DFT results

| Compound | Space group | System | Functional | Remark | Result | experiment |
|---|---|---|---|---|---|---|
| tetragonal TlInSe₂ | I4/mcm, tetragonal | - | rVV10 | - | bulk modulus B 29 GPa | - |
| Cr₂GeC MAX phase | - | - | PBE+D3 | - | single-crystal elastic constant C33 366 GPa; single-crystal elastic constant C44 108 GPa; single-crystal elastic constant C66 85.7 GPa | - |
| Heusler Ru₂MnGa | Fm3̄m, cubic | - | optB88-vdW | - | atomic volume 13.4 Å³ per atom | - |
| skutterudite CoAs3 | Im-3 | - | MS2 | without LO-TO splitting | highest phonon wavenumber at q = 0 (without LO–TO splitting) 331 cm⁻¹ | - |
| rhombohedral CsGeI₃ | - | - | revPBE | it relaxed far from the starting structure | cell parameter a 8.767 Å; cell parameter along the c axis 12.941 Å | a = 8.358, c = 10.61 Å (293 K, diffraction) |
| LuCd₄O(BO₃)₃ | Cm, monoclinic | at the r2SCAN geometry | DFT-HSE06 | - | theoretical bandgap 3.73 eV | - |
| CeCu2Si2 | I4/mmm | - | DFT-PBEsol | - | magnetic moment per atom 0.00 μB per atom | - |
| D023 ZrAl3 | I4/mmm | - | LAK | - | atomic volume 17.5 Å³ per atom | volume = 17.26 Å³/atom (diffraction) |
| BaAl4Se7 | Pc | - | DFT-PBEsol | - | cell parameter a 7.625 Å; b lattice parameter 6.504 Å; cell parameter along the c axis 14.638 Å; β 121.19 degrees | - |
| Pb7O4(BO3)Br3 | C2/c | - | DFT-r2SCAN | - | formation energy per atom -1.46 eV per atom | - |
| paraelectric SbSI | Pnma, orthorhombic | - | r2SCAN+rVV10, corrected for spin-orbit coupling | - | formation energy per atom -0.37 eV per atom | SbSI (phase not stated): formation enthalpy = -25.4 kcal/mol (vapour pressure measurement) |
| orthorhombic GeS₂ | - | - | r2SCANh | - | atomic volume 27.8 Å³ per atom | volume = 24.82 Å³/atom (diffraction) |
| NaInO₂ | R3̄m, rhombohedral | at the r2SCAN geometry | QSGW with the vertex | - | theoretical direct band gap 5.14 eV | band gap = 3.9 eV (powder) |
| EuCd₂P₂ | P3̄m1, trigonal | - | r2SCAN0 | - | formation energy per atom -0.80 eV per atom | - |
| Ce₃Al | P6₃/mmc, hexagonal | - | DFT-PBEsol | - | atomic volume 24.5 Å³ per atom | volume = 29.27 Å³/atom (diffraction) |
| B3 AlP | - | - | r2SCAN0 | - | theoretical direct band gap 5.29 eV | smallest direct gap = 3.6 eV (cubic, 4.2 K, at Γ point) |